Calculated properties

* BeGeAsP [Pm]: r²SCAN mean density of states in a window of roughly ±0.4 eV centred on EF 0.042 states/eV per atom
* ZrCl, sheet: r²SCAN (remark: doubtful) mean density of states in a window of roughly ±0.4 eV centred on EF 0.209 states/eV per atom
* PbSi₅ [P3m1], antimony dopant on a lead site, 1 in 4: GGA-PBE mean density of states in a window of roughly ±0.4 eV centred on EF 0.178 states/eV per atom
* Ba4As3 [I-43d], neutral Ba vacancy, 28-atom cell: GGA-PBEsol mean density of states in a window of roughly ±0.4 eV centred on EF 0.839 states/eV per atom
* WCrAl₁₀ [P312]: GGA-PBE mean density of states in a window of roughly ±0.4 eV centred on EF 0.251 states/eV per atom
* D022 titanium trialuminide: RPBE mean density of states in a window of roughly ±0.4 eV centred on EF 0.442 states/eV per atom
* Ca₃Au [Pnma]: GGA-PBEsol mean density of states in a window of roughly ±0.4 eV centred on EF 0.847 states/eV per atom
* ordered RuCl₀.₅Br₂.₅ [Amm2], sulfur dopant on a bromine site (site 3 of 3), 20% S: DFT-LDA mean density of states in a window of roughly ±0.4 eV centred on EF 0.692 states/eV per atom
* cobalt [Fm3̄m]: WC mean density of states in a window of roughly ±0.4 eV centred on EF 1.135 states/eV per atom, spin polarisation near the Fermi level -60.09 %, largest local magnetic moment (spin contribution) 1.688 μ_B; vs experimental value: Co (cubic close-packed (fcc), nanocrystalline, Fm-3m): ordered moment 1.8 μB (film, 21.6 nm, for Co, 300 K, SQUID magnetometry)
* PtPb(112̄0) slab [P6₃/mmc], 6.5 Å film: GGA-PBE mean density of states in a window of roughly ±0.4 eV centred on EF 0.503 states/eV per atom
* CsHg2 [Fd-3m], Sn substituting for Hg, 25% Sn: WC (remark: doubtful) mean density of states in a window of roughly ±0.4 eV centred on EF 0.481 states/eV per atom
* chromium [Im3̄m], neutral hydrogen in an interstitial position, 32-atom cell: rev-vdW-DF2 mean density of states in a window of roughly ±0.4 eV centred on EF 0.828 states/eV per atom
* Cu2SnBi [P-6m2], neutral Bi-on-Sn antisite, 32-atom cell: SCAN mean density of states in a window of roughly ±0.4 eV centred on EF 0.357 states/eV per atom
* pyrite-type PtSb2 [Pa-3], neutral Sb interstitial, 48-atom cell: r²SCAN mean density of states in a window of roughly ±0.4 eV centred on EF 0.231 states/eV per atom
* ahrensite (iron orthosilicate): GGA-PBE mean density of states in a window of roughly ±0.4 eV centred on EF 0.428 states/eV per atom, spin polarisation near the Fermi level -99.90 %, largest local magnetic moment (spin contribution) 3.583 μ_B; vs experimental value: Fe2SiO4 (fayalite, Pnma): ordered moment 3.83 μB (for Fe, 35 K, M2 site, neutron diffraction)
* RbOs₂O₆ [I4₁/amd]: SCAN (remark: doubtful: the average over energy may be far from the value at the Fermi level itself, and can even change the other way) mean density of states in a window of roughly ±0.4 eV centred on EF 0.588 states/eV per atom